Computed values

* alpha-PbF₂ (Pnma, no. 62), -1% isotropic strain within the (010) plane: DFT (PBEsol) (remark: without LO-TO splitting) highest zone-center phonon frequency 351 cm-1; vs measured: unstrained PbF2 (Fm-3m): highest zone-centre phonon = 257 cm⁻¹ (300 K, Raman scattering)